Computed values

crystal	space group	system	measured	functional	remark	result
AgNa3O2	R-3m, #166	-	-	PBEsol	doubtful	harmonic average of the effective mass of holes over crystal directions 2.946 mₑ
Mg2GeZnO4	P4mm, #99	-	-	MACE-MPA-0 (machine-learned potential)	-	average volume per atom 12.1 Å³ per atom
wurtzite zinc telluride	-	-	ZnTe (F-43m): Poisson's ratio 0.3 (isotropic average of measured elastic constants), longitudinal speed of sound 3.8 km/s (298 K); ZnTe (phase not stated): Debye temperature 220 K (calorimetric, T to 0 limit, from fit to heat capacity data)	BLYP	-	elastic modulus C33 73.75 GPa; elastic modulus C44 14.31 GPa; Poisson's ratio (Voigt–Reuss–Hill average) 0.291; polycrystalline longitudinal sound velocity 3.536 km/s; transverse acoustic velocity v_T in polycrystalline form 1.918 km/s; θ_D^el 200.7 K
niobium dioxide (NbO2)	I4_1/amd, #141	6 GPa	NbO2 (I41/a) at ambient pressure: volume 11.71 Å³/atom (diffraction)	SevenNet-0 (machine-learned potential)	-	average volume per atom 12.2 Å³ per atom
PbGe7	P3m1, #156	ε_[1-100] = +3.6%, uniaxial	-	PBE	-	a 4.271 Å; lattice parameter c 13.80 Å; density ρ 5.575 g/cm3; average nearest-neighbour interatomic distance 2.541 Å; smallest first-neighbour distance of lead 2.696 Å; maximum first-shell Pb–neighbour separation r_max 2.766 Å
Hf5C3Al2	C2/m, #12	3 GPa	-	LDA	-	a 5.565 Å; unit cell dimension b 3.213 Å; lattice parameter c 16.75 Å; density ρ 10.96 g/cm3; average nearest-neighbour interatomic distance 2.360 Å; avg. NN distance at the Al site (6 neighbors) 2.943 Å
Zr2SSe3	P3m1, #156	-	-	rev-vdW-DF2	doubtful	mean density of states in a window of roughly ±0.4 eV centred on E_F 0.272 states/eV per atom
W2MoHfS8	P3m1, #156	-	-	rev-vdW-DF2	doubtful: it includes the strain energy of another functional's geometry	ΔE_f -1.11 eV/atom
B1 strontium telluride	-	-	-	PBE+D3	-	ε(0) 11.6
PtNiGe2	P21/c	-	-	PBEsol	-	smallest first-neighbour distance of nickel 2.355 Å; maximum first-shell Ni–neighbour separation r_max 2.868 Å
GeBi2Te4	R-3m, #166	-3% biaxial strain in (0001), no Poisson relaxation	unstrained GeBi2Te4 (R-3m): highest zone-centre phonon 152 cm⁻¹ (single crystal, 300 K, Raman scattering)	rVV10	without LO-TO splitting	highest Γ-point phonon frequency 151 cm^-1
rock-salt VC	Fm-3m	at 10 GPa	-	PBEsol	without LO-TO splitting	highest Γ-point phonon frequency 605 cm^-1
VTiSi	F-43m, #216	-	-	LDA	doubtful: it includes the strain energy of another functional's geometry	ΔE_f 0.52 eV/atom
orthorhombic MnNiGe	Pnma, #62	ε_[010] = +2.4%, uniaxial	-	PBE	-	mean density of states in a window of roughly ±0.4 eV centred on E_F 0.525 states/eV per atom; spin polarization ratio near the Fermi energy -30.62 %; highest spin moment of any atom 2.993 Bohr magnetons; strain energy E_s 2.145 meV atom⁻¹
CuMnSb	I-4m2	+2.25% biaxial strain in the (110) plane, other dimensions held	unstrained CuMnSb (cubic, F-43m): ordered moment 3.9 μB (for Mn, 4.2 K)	PBEsol	-	mean density of states in a window of roughly ±0.4 eV centred on E_F 0.388 states/eV per atom; highest spin moment of any atom 3.813 Bohr magnetons; strain energy E_s 9.120 meV atom⁻¹; average in-plane stress (σ_xx + σ_yy)/2 (tensile > 0) 3.797 GPa
HfO2	Pca21	+2% biaxial strain in the (001) plane	unstrained HfO2 (P21/c): volume 11.53 Å³/atom (diffraction)	PET-MAD-S 1.6 (machine-learned potential)	-	average volume per atom 11.5 Å³ per atom
BeS2	Cccm, #66	-	-	PBEsol	-	average volume per atom 20.6 Å³ per atom
Ru5Ni	P-6m2, #187	-	-	PBEsol	-	density ρ 12.07 g/cm3; average nearest-neighbour interatomic distance 2.581 Å; a 2.675 Å; lattice parameter c 12.52 Å; avg. NN distance at the Ni site (12 neighbors) 2.614 Å
magnesium silicon arsenide (MgSiAs2)	P3m1, #156	-	-	PBEsol	-	mean density of states in a window of roughly ±0.2 eV centred on E_F 0.258 states/eV per atom; mean Fermi speed 2.959 10⁵ m/s
MnNiF4	Cmmm, #65	-	-	PBE+U	-	computed band gap E_g 3.16 eV
YAu2	P6/mmm, #191	3 GPa	-	PBEsol	-	elastic modulus C33 115.0 GPa; elastic modulus C44 27.15 GPa; Poisson's ratio (Voigt–Reuss–Hill average) 0.404; polycrystalline longitudinal sound velocity 3.356 km/s; transverse acoustic velocity v_T in polycrystalline form 1.350 km/s; θ_D^el 167.3 K
aluminum arsenide (AlAs)	-	ε_[001] = +4.5%, uniaxial	unstrained AlAs (F-43m): static permittivity 10.06 (300 K, derived from the measured refractive index)	PBE+D3(BJ)	-	ε(0) 11.5
2H-SiGe	-	-	-	PET-OMat-S (machine-learned potential)	-	Voigt–Reuss–Hill shear modulus 52.20 GPa; aggregate Young's modulus Y (VRH) 126.0 GPa; E − E(Pmma) 13.47 meV atom⁻¹; Poisson's ratio (Voigt–Reuss–Hill average) 0.207; Vickers hardness predicted by an empirical model 7.882 GPa; polycrystalline longitudinal sound velocity 6.089 km/s
RuNi	P4/mmm, #123	-	-	PBE	-	mean density of states in a window of roughly ±0.2 eV centred on E_F 1.395 states/eV per atom; mean Fermi speed 3.719 10⁵ m/s